DFT results

With SCAN+rVV10, we obtain for CuIn4Pd in #97 a volume of 19.4 Å³/atom. In the lab, As2BRb3 (C2/c) shows a volume of 34.62 Å³/atom (diffraction). Calculations on As2BRb3 in #15 with PBEsol0 yield a volume of 33.6 Å³/atom. Experimentally, unstrained Al2O3 (R-3c) has a volume of 8.49 Å³/atom (diffraction). Calculations on Al2O3 in R3m (+2.4% biaxial strain in the (10-10) plane) with PET-MAD-S 1.6+D3(BJ) (machine-learned potential) yield a volume of 9.2 Å³/atom. Calculations on BiF6HgLi in #143 with r2SCAN+D3(BJ)+SOC yield a volume of 12.1 Å³/atom. Calculations on HfMo4Sc in #216 (pressure: 10 GPa) with r2SCAN yield a volume of 17.1 Å³/atom. With PBEsol, we obtain for AlLiO4Zn2 in #121 a volume of 10.9 Å³/atom. When Ac2O3 (P-3m1) at ambient pressure is measured, the volume is 18.16 Å³/atom (diffraction). Calculations on Ac2O3 in #164 (pressure: 12 GPa) with r2SCAN yield a volume of 16.6 Å³/atom. With optB88-vdW, we obtain for WC-type HfS in P-6m2 a volume of 17.2 Å³/atom. Experiment gives CoGa (Pm-3m) a volume of 11.98 Å³/atom (diffraction). With HSE12, we obtain for CsCl-type CoGa a volume of 11.3 Å³/atom. With PET-OMAD-S (machine-learned potential), we obtain for TiVGe in Pmmn (remark: doubtful: it relaxed to a cell whose proportions differ from the given one's by over 8%) a volume of 14.6 Å³/atom. With r2SCAN, we obtain for Al2C2HfTi3 in #156 a volume of 14.6 Å³/atom. Calculations on In5PAs3Sb in R3m with PET-OMat-S (machine-learned potential) yield a volume of 30.3 Å³/atom. With r2SCAN, we obtain for Cu2NiSc3 in #65 ((001) biaxial strain, ε = -3%) a volume of 16.0 Å³/atom. With r2SCAN, we obtain for Zr2RuGe in P21/m a volume of 18.9 Å³/atom. With r2SCAN, we obtain for Ac2Lu2Te3S3 in Cm a volume of 29.6 Å³/atom. With r2SCAN, we obtain for Ba3Sb2O8 in R-3m (+2.4% biaxial strain in the (0001) plane) a volume of 18.1 Å³/atom. With HSE06, we obtain for In4GaPAs4 in Imm2 (-0.8% uniaxial strain along [010]) a volume of 26.6 Å³/atom. With r2SCAN+rVV10, we obtain for IrMgRuTi in #216 ((111) biaxial strain, ε = -2%) a volume of 14.2 Å³/atom. Calculations on Kr in #194 (pressure: 2 GPa) with r2SCAN+D3(BJ) yield a volume of 35.8 Å³/atom. Calculations on Pb3S2Se3Sn2 in #160 with HSE06 yield a volume of 27.6 Å³/atom. With LDA, we obtain for AgAuMg2 in #123 a volume of 16.8 Å³/atom. Calculations on AuBa2Cu in #194 with r2SCAN+D4 yield a volume of 37.8 Å³/atom. With LDA, we obtain for VRu2Si in Fm-3m (remark: not the ground state) a volume of 12.4 Å³/atom. In the lab, Ba2LaRuO6 (P-1) shows a volume of 15.59 Å³/atom (diffraction). With SevenNet-0 (machine-learned potential), we obtain for Ba2LaRuO6 in R-3 (remark: not the ground state) a volume of 16.1 Å³/atom.